Simulation summary

chromium sulfide chloride in Pmmn (under biaxial strain of +1% in the (001) plane) was studied in PBEsol+DMFT, where its largest lasting moment of a d shell in the paramagnet equals 3.130 μB and its largest instantaneous moment of a d shell equals 3.327 μB.
GeH3BrClF in Pnma was studied in r2SCAN+D3(BJ), where its computed band gap equals 2.82 eV.
CdCa2SeO6 in Fm-3m was studied in SCAN, where its volume equals 12.2 Å³ per atom.
AgCoLa2 in P4/mmm was studied in r²SCAN, where its volume equals 24.1 Å³ per atom.
Within MACE-MPA-0 (machine-learned potential), Fe5ZrSc4 in P4/mmm is found to have a bulk modulus of 118 GPa.
Fe9Al8In4 in P1 (+1.5% biaxial strain in the (100) plane) was studied in SevenNet-l3i5 (machine-learned potential), where its energy relative to the unstrained cell equals 3.423 meV/atom and its mean in-plane stress, positive in tension equals 2.388 GPa.
ScYCs2Se4 in P-3m1 was studied in GGA-PBEsol, where its volume equals 29.7 Å³ per atom.
TiPt2S3Se3 in P3m1 (+0.8% biaxial strain in the (0001) plane) was studied in HSEsol, where its computed smallest direct gap equals 0.915 eV.
GaMnIrFe in F-43m was studied in r²SCAN, where its density equals 11.45 g/cm³, its mean distance to the nearest neighbour equals 2.599 Å, its lattice constant a equals 6.003 Å and its mean distance from the Mn site to its 8 nearest neighbours equals 2.599 Å.
Within GGA-PBEsol, Ru3MnTi2 in P4/mmm is found to have a computed band gap of 0.00 eV.
Al4Cu2Rh in Cmmm (under biaxial strain of -2% in the (001) plane) was studied in r²SCAN, where its lattice constant a equals 5.957 Å, its lattice constant b equals 7.931 Å, its lattice constant c equals 4.118 Å, its density equals 5.769 g/cm³, its mean distance to the nearest neighbour equals 2.480 Å and its shortest distance from Cu to its first shell of neighbours equals 2.480 Å.
1T-titanium diselenide (under uniaxial strain of +1.5% in the [1-100] direction) was studied in HSE06+D3(BJ), where its computed band gap equals 0.00 eV. When unstrained TiSe2 (1T, normal state (1x1x1), P-3m1) is measured, the band gap is 0.08 eV (300 K, ARPES).
Within r²SCAN, Al6Si5 in R-3c (uniaxially strained by +2% along [0001], zero transverse strain) is found to have a hole mass (harmonic mean over directions) of 0.354 m_e, an energy relative to the unstrained cell of 4.175 meV/atom and a uniaxial stress, positive in tension of 3.416 GPa.
Ru6TaTi5 in Cmmm (with the lattice vectors of Ti5TaCo6) was studied in r²SCAN, where its density of states within about 0.4 eV of the Fermi level equals 0.347 states/eV per atom.
Within GGA-PBEsol, AlZn2CuTe4 in Ama2 is found to have a volume of 27.4 Å³ per atom.
Within r²SCAN, MgPb4S4Se in R3m is found to have a volume of 25.4 Å³ per atom.
CuAg7 in Fmmm was studied in HSE12s, where its computed band gap equals 0.00 eV.
MoCuSe4 in P-1 was studied in GGA-PBEsol, where its volume equals 19.9 Å³ per atom.
orthorhombic chromium monoboride was studied in PBEsol+DMFT, where its largest lasting moment of a d shell in the paramagnet equals 0.225 μB, its largest instantaneous moment of a d shell equals 1.872 μB and its mass enhancement of the quasiparticles equals 1.256.
In7Cu4Co in Cmm2 was studied in MACE-MPA-0 (machine-learned potential), where its shear modulus (Hill average) equals 16.11 GPa, its Young's modulus (Hill average) equals 44.44 GPa, its Poisson's ratio (Hill average) equals 0.380, its longitudinal speed of sound in a polycrystal equals 3.212 km/s, its transverse speed of sound in a polycrystal equals 1.415 km/s and its elastic Debye temperature equals 177.6 K.
Within rev-vdW-DF2, VMo3S2Se6 in P3m1 (with the lattice vectors of Hf3VS2Se6) is found to have a density of states within about 0.4 eV of the Fermi level of 0.852 states/eV per atom, a spin polarisation near the Fermi level of 23.22 % and a largest spin moment on one atom of 1.316 μB.
Within GGA-PBEsol, Cr2PdS6 in P-31m (at 2 GPa) is found to have a density of states within about 0.2 eV of the Fermi level of 0.506 states/eV per atom, a spin polarisation near the Fermi level of 67.45 % and a largest spin moment on one atom of 2.260 μB.
Within HSE, Ga3Ca3Si2SbO14 in P321 (under biaxial strain of +1.5% in the (0001) plane) is found to have a computed band gap of 5.33 eV.
Within MACE-MPA-0 (machine-learned potential), Mg4Ge3Se5Te2 in R3m (under biaxial strain of -3% in the (0001) plane, other dimensions fixed) is found to have an energy relative to the unstrained cell of 18.45 meV/atom and a mean in-plane stress, positive in tension of -4.467 GPa.
Within PBEsol+D3(BJ)-ATM, SnCu2S2Te in Imm2 is found to have a volume of 21.3 Å³ per atom.
Within r²SCAN, Fe2NbCa3S9 in P-3m1 (with the lattice vectors of Sr3NbFe2S9) is found to have a mean distance to the nearest neighbour of 2.501 Å and a mean distance from the Ca site to its 12 nearest neighbours of 3.372 Å.
Al5Cu2NiCo2 in Cm was studied in SevenNet-l3i5 (machine-learned potential), where its lowest optical phonon at the zone centre (negative if imaginary) equals 113.9 cm⁻¹.
Within PBEsol+SOC, AgPd2Cr in P4/mmm (at 8 GPa) is found to have a density of states within about 0.2 eV of the Fermi level of 0.762 states/eV per atom, a largest spin moment on one atom of 3.172 μB and a largest orbital moment on one atom, in size of 0.017 μB.
Within SevenNet-l3i5 (machine-learned potential), Ag4Ni5 in I4/m is found to have a volume of 14.5 Å³ per atom.
AlIn2Sc4N7 in I4mm was studied in r²SCAN, where its energy of formation equals -1.37 eV per atom.
Within r²SCAN, Ba5Si in P4/mmm is found to have a density of states within about 0.2 eV of the Fermi level of 1.364 states/eV per atom, a shear modulus (Hill average) of 4.65 GPa, a Young's modulus (Hill average) of 12.32 GPa, an elastic constant C11 of 23.94 GPa, an elastic constant C12 of 8.66 GPa and an elastic constant C13 of 6.76 GPa.
RbBrCl2 in R-3m (under biaxial strain of -1% in the (0001) plane) was studied in GW (G0W0 from PBE), where its computed smallest direct gap equals 5.253 eV.